According to PBEsol, orthorhombic TiHf3O8 [Immm] (ε_biax = +0.75% in the (001) plane) has an atomic volume of 12.0 Å3/atom. According to r2SCAN, FePt2Ni [P3m1] has an atomic volume of 13.6 Å3/atom. According to PBE+D3(BJ), orthorhombic Al3InSb4 [Pmm2] (ε_biax = -0.75% in the (100) plane) has an atomic volume of 30.4 Å3/atom. According to PBE, tetragonal B2NP [P-4m2] has an atomic volume of 8.8 Å3/atom. According to AM05, tetragonal AlRe2 [I4/mmm] has an atomic volume of 14.0 Å3/atom. According to PET-OMAD-S (machine-learned potential), rhombohedral Zn17Lu2 [R-3m] (ε_biax = +2.4% in the (0001) plane) has an atomic volume of 15.4 Å3/atom. In the lab, unstrained Zn17Lu2 (R-3m) shows a volume of 15.85 Å³/atom (diffraction). According to PBE, rhombohedral CdCaF4 [R-3m] (ε_biax = +0.75% in the (10-10) plane) has an atomic volume of 14.0 Å3/atom. According to PET-OMAD-S (machine-learned potential), Co3RhAl4 [Im-3m] (-2.25% biaxial strain in the (110) plane) has an atomic volume of 11.4 Å3/atom.